DFT results

In the lab, Ge (Fd-3m) at ambient pressure shows a volume of 22.64 Å³/atom (298 K, diffraction).
Q: What does DFT-r2SCAN give for diamond-cubic Ge (space group Fd-3m) (at 1 GPa)?
A: The V/N is 22.6 Å^3/atom.

In the lab, SnWO4 (Pnna) shows a volume of 13.65 Å³/atom (diffraction).
Q: What does DFT-PBEsol give for tin tungstate (SnWO4) (space group I4_1md, #109) (remark: doubtful)?
A: The V/N is 12.4 Å^3/atom.

Task: estimate the DFT-PBEsol result for NaTlO2 (space group R-3m, #166) (pressurized to 1.5 GPa).
Answer: V/N 13.3 Å^3/atom

Experiment gives OsO2 (P42/mnm) a volume of 10.75 Å³/atom (diffraction).
Task: estimate the DFT-PBE result for rutile-type osmium dioxide.
Answer: V/N 11.0 Å^3/atom

Task: estimate the r2SCAN+D3(BJ) result for 2H-tin disulfide (pressurized to 1.5 GPa).
Answer: V/N 21.9 Å^3/atom

Q: What does DFT-PBEsol give for rock-salt SrTe (space group Fm-3m) (at 4 GPa)?
A: The V/N is 33.0 Å^3/atom.

Experimentally, unstrained ZrZn2 (Fd-3m) has a volume of 16.86 Å³/atom (diffraction).
Q: What does DFT (LDA) give for cubic Laves phase ZrZn2 ([001] axis strained uniaxially by -2%)?
A: The V/N is 15.5 Å^3/atom.

Task: estimate the DFT-PBEsol result for ordered AlSb0.5As0.5 (space group P-4m2, #115).
Answer: V/N 26.0 Å^3/atom

Experiment gives LiH (Fm-3m) a volume of 8.45 Å³/atom (diffraction).
Task: estimate the DFT-PBE result for rock-salt lithium hydride.
Answer: V/N 8.0 Å^3/atom

In experiments on SrCl2 (Fm-3m), the volume is 28.23 Å³/atom (diffraction).
Task: estimate the DFT-r2SCAN result for cubic strontium chloride.
Answer: V/N 28.3 Å^3/atom

When LiAsO3 (R-3) is measured, the volume is 9.48 Å³/atom (diffraction).
Task: estimate the SevenNet-l3i5+D3(BJ) (machine-learned potential) result for LiAsO3 (space group R-3c).
Answer: V/N 10.8 Å^3/atom

Experimentally, Sn (I41/amd) has a volume of 27.05 Å³/atom (diffraction).
Task: estimate the GFN1-xTB (tight binding) result for lonsdaleite-type tin.
Answer: V/N 34.5 Å^3/atom

As measured, Ca2PI (R-3m) has a volume of 29.75 Å³/atom (diffraction).
Q: What does DFT (LDA) give for Ca2PI (space group R-3m)?
A: The V/N is 27.5 Å^3/atom.

Task: estimate the MACE-MPA-0 (machine-learned potential) result for Li3Si (space group Pm-3m, #221).
Answer: V/N 15.1 Å^3/atom

Measurements on InP (F-43m) find a volume of 25.27 Å³/atom (diffraction).
Task: estimate the Vashishta (force field) result for indium phosphide (InP).
Answer: V/N 25.3 Å^3/atom

In experiments on unstrained TiC (Fm-3m), the volume is 10.13 Å³/atom (diffraction).
Q: What does DFT-r2SCAN give for rock-salt titanium carbide (under biaxial strain of +1.6% in the (110) plane)?
A: The V/N is 10.4 Å^3/atom.

In the lab, Mg (P63/mmc) shows a volume of 23.24 Å³/atom (diffraction).
Task: estimate the PET-OMAD-S (machine-learned potential) result for hcp magnesium.
Answer: V/N 22.4 Å^3/atom

Task: estimate the DFT-PBEsol result for InAlO3 (space group R3m) (+1.2% biaxial strain in the (0001) plane).
Answer: V/N 11.0 Å^3/atom

In the lab, PtSn2 (Fm-3m) shows a volume of 22.19 Å³/atom (diffraction).
Q: What does DFT-PBEsol give for fluorite-type PtSn2 (space group Fm-3m, #225)?
A: The V/N is 22.4 Å^3/atom.

Measurements on unstrained LaS (Fm-3m) find a volume of 25.08 Å³/atom (diffraction).
Task: estimate the DFT-PBEsol result for rock-salt LaS (space group Fm-3m) (-1% biaxial strain in the (001) plane).
Answer: V/N 24.0 Å^3/atom

Q: What does DFT-PBE give for ordered W0.5Mo0.5GeSi (space group P4/mmm, #123)?
A: The V/N is 14.5 Å^3/atom.

Task: estimate the DFT-PBEsol result for SrAlGeH (space group P3m1, #156) (under biaxial strain of -1% in the (0001) plane).
Answer: V/N 18.5 Å^3/atom

Q: What does DFT-r2SCAN give for TiNbMoAl (space group F-43m)?
A: The V/N is 16.3 Å^3/atom.

As measured, NbH2 (Fm-3m) has a volume of 7.92 Å³/atom (diffraction).
Q: What does DFT-PBEsol give for delta-niobium dihydride?
A: The V/N is 7.7 Å^3/atom.

Experiment gives MgAg (Pm-3m) a volume of 16.85 Å³/atom (diffraction).
Task: estimate the EAM (force field) result for B2 MgAg (space group Pm-3m).
Answer: V/N 19.7 Å^3/atom

When HfO2 (P21/c) is measured, the volume is 11.53 Å³/atom (diffraction).
Task: estimate the DFT-PBEsol result for rutile hafnium oxide.
Answer: V/N 12.5 Å^3/atom

Task: estimate the PET-OMat-S (machine-learned potential) result for B2 CaPd.
Answer: V/N 22.2 Å^3/atom

In experiments on unstrained Rb2Se (Fm-3m), the volume is 42.97 Å³/atom (diffraction).
Task: estimate the DFT-PBEsol result for cubic rubidium selenide (under biaxial strain of +0.75% in the (001) plane).
Answer: V/N 42.1 Å^3/atom

As measured, MgS (Fm-3m) has a volume of 17.61 Å³/atom (diffraction).
Task: estimate the DFT-PBEsol result for magnesium sulfide (MgS) (space group P6_3mc, #186).
Answer: V/N 22.5 Å^3/atom

Q: What does DFT-PBEsol give for GaAl2NP2 (space group P3m1, #156) (under biaxial strain of -0.75% in the (0001) plane)?
A: The V/N is 16.7 Å^3/atom.

In the lab, unstrained Ca3NSb (Pm-3m) shows a volume of 22.87 Å³/atom (diffraction).
Task: estimate the RPBE result for antiperovskite Ca3NSb ([001] axis strained uniaxially by -0.8%).
Answer: V/N 23.8 Å^3/atom

Q: What does DFT-r2SCAN give for HfTa3Al2C2 (space group P3m1)?
A: The V/N is 14.7 Å^3/atom.